Computed values

NbMoN (P4/nmm), -1% biaxial strain in the (001) plane by DFT-PBEsol -> volume 12.0 Å³/atom
Lu4N2TeSSe (Cm) by DFT-PBEsol -> volume 21.1 Å³/atom
Al6N5P (P31m), -2.4% biaxial strain in the (0001) plane by DFT-r2SCAN -> energy relative to the unstrained cell 18.48 meV/atom, mean in-plane stress, positive in tension -10.82 GPa
Mg2Hf2Pd (I4/mmm) by DFT-PBEsol (remark: without LO-TO splitting) -> highest zone-center phonon frequency 237 cm-1
CaMg2S3 (Immm) by DFT-PBEsol (remark: doubtful) -> mean electron effective mass 0.44 m_e
LiICl2 (P6_3/mmc) by optB88-vdW -> mean electron effective mass 0.53 m_e
Ba3SrCa2S6 (Cm) by DFT-r2SCAN (remark: without LO-TO splitting) -> highest zone-center phonon frequency 279 cm-1
TaNbNi (Fmmm) by SevenNet-l3i5 (machine-learned potential) -> bulk modulus 210 GPa
anticotunnite magnesium germanide by DFT-r2SCAN -> bulk modulus 58 GPa; vs experiment: Mg2Ge (Fm-3m): bulk modulus = 54.6 GPa (single crystal, from measured single-crystal elastic constants)
silver aluminum selenide (AgAlSe2) (P3m1) by WC -> calculated smallest direct gap 0.886 eV; vs experiment: AgAlSe2 (chalcopyrite, I-42d): band gap = 2.55 eV
Li4CuNBrCl (Imm2) by DFT-r2SCAN -> volume 16.4 Å³/atom
Hf2ZrS4Se2 (Cm) by HSE06+D3(BJ) -> formation energy -1.76 eV/atom
BaAgSb (P6_3/mmc) by LAK (remark: doubtful: it includes the strain energy of another functional's geometry) -> formation energy -0.84 eV/atom
CGe7 (P3m1) by DFT-PBEsol -> bulk modulus 78 GPa
TlCdFBr2 (P2_1/m) by r²SCAN+rVV10 -> lowest optical phonon at the zone centre (negative if imaginary) 36.06 cm⁻¹
CaSc2Rh3 (P4/mmm) by vdW-DF -> calculated band gap 0.00 eV